DFT results

Mn4CoSb2 (I4/mcm) | r²SCAN | volume per atom: 17.8 Å³/atom
Ba2Ca2LaFe5O13 (Ima2, #46), (100) facet | r2SCAN+U (remark: may be polar) | surface energy σ: 1.33 J m⁻²
Sc3SbS6 (P-3, #147), neutral sulfur vacancy, S-rich conditions | r2SCAN+rVV10 | formation energy E_f: 2.37 eV
Na4PbMgIn2Se2S6 (P2/m, #10) | r²SCAN | G-modulus: 29 GPa | Young's modulus: 73 GPa
Cd3Al2Si3P8 (Pc, #7), (100) facet | r2SCAN+rVV10 | surface energy σ: 0.91 J m⁻²
YHf2WRe5 (Cmcm, #63) | r²SCAN | formation energy per atom: -0.32 eV per atom
L11 PtCu (R-3m), (0001) surface | r²SCAN | surface energy σ: 1.71 J m⁻²
Li2MgNiAs2 (I-42d) | r2SCAN+rVV10 | bulk elastic modulus: 55 GPa
Ba2AlTaO6 (Fm-3m, #225), oxygen vacancy | r2SCAN, against HSE06's band edges | thermal ionisation energy of the V_O donor to the conduction band: 0.99 eV | acceptor level position above Ev: 4.81 eV | depth of the defect's deepest level from the nearer band edge: 1.91 eV
Ca9W2O9 (P4/nmm, #129), (001) facet | r²SCAN | surface energy σ: 0.78 J m⁻²
BaTi6Tc4Bi2 (P4/mmm) | r²SCAN | crystal density: 7.72 g/cm3 | atomization energy per atom: 5.19 eV per atom | D(EF): 0.549 per eV per atom
Rh3Pt4As8P6 (P21/c, #14) | r²SCAN | decomposition energy (negative if stable): 36 meV/atom | atomization energy per atom: 4.54 eV per atom | D(EF): 0.20 per eV per atom
In31TcO31N (Cm, #8) | r²SCAN | crystal density: 5.95 g/cm3 | decomposition energy (negative if stable): 44 meV/atom | atomization energy per atom: 4.17 eV per atom
Zr2Si3 (Pmma), (001) surface | r²SCAN | E_vac − EF: 4.24 eV
Hf2TiTa5Au2 (Pmma, #51), (001) facet | r²SCAN | H2O adsorption energy ΔE_ads in the molecular state from r2SCAN: -0.30 eV
CsLi4AlAs2S (Cmce, #64) | HSE | calculated Eg (direct): 2.08 eV | calculated band gap in the presence of spin-orbit coupling: 1.99 eV
ordered RhIn0.5Al0.5 (P4/mmm, #123) | r2SCAN+rVV10 | G-modulus: 86 GPa | Young's modulus: 226 GPa
Zr36Au16C18PS (Pm, #6) | r²SCAN | crystal density: 9.17 g/cm3 | decomposition energy (negative if stable): 87 meV/atom | atomization energy per atom: 6.41 eV per atom | D(EF): 0.68 per eV per atom
MgZn5Ti12O30 (P1, #1) | r²SCAN | crystal density: 4.25 g/cm3 | decomposition energy (negative if stable): 22 meV/atom | atomization energy per atom: 6.09 eV per atom
ScVRu2 (Fm-3m, #225) | r²SCAN | formation energy per atom: -0.50 eV per atom
Ag3Cd2ScSn12Te18 (P2/m, #10) | r²SCAN | crystal density: 6.58 g/cm3 | decomposition energy (negative if stable): 39 meV/atom | D(EF): 0.37 per eV per atom
L21 Co2VSi, (331) facet | r²SCAN | surface energy σ: 2.63 J m⁻²
Ga4Si9P10Te3 (P42/mmc, #131) | r2SCAN+rVV10 | volume per atom: 19.3 Å³/atom
LiZnGaAs2 (P-4m2, #115), (113) facet | r2SCAN+rVV10 | surface energy σ: 0.78 J m⁻²
LiHg2InS4 (Pmn21, #31) | G0W0 with spin-orbit coupling | calculated energy band gap: 2.06 eV
rock-salt BaTe, (100) facet | r2SCAN+rVV10 | ionisation energy: 4.52 eV [observed: BaTe (cubic, Fm-3m): ionisation energy 4.8 eV (298 K, photoelectric threshold)]
LaOs2B2 (Fddd, #70), (111) facet | r2SCAN+rVV10 | surface energy σ: 1.98 J m⁻²
CuZnAlTe3 (Cm, #8) | r2SCAN+rVV10 | net magnetization: 0.00 μB/atom
ZnO (Cmmm, #65) | r²SCAN | volume per atom: 11.2 Å³/atom [observed: ZnO (P63mc): volume 11.80 Å³/atom (diffraction)]
ordered Sr0.5Ca0.5Cu2 (Imm2, #44), (121) facet | GGA-PBEsol | surface energy σ: 0.81 J m⁻²
Pt3Sn (P63/mmc), (0001) surface | r²SCAN | surface energy σ: 1.25 J m⁻²
cubic Y2O3 (Ia-3) | r2SCAN+rVV10 | crystal density: 5.06 g/cm3 | decomposition energy (negative if stable): -544 meV/atom | atomization energy per atom: 7.37 eV per atom [observed: density 5 g/cm³ (cubic), cohesive energy 7.2726 eV per atom (cubic, 0 K)]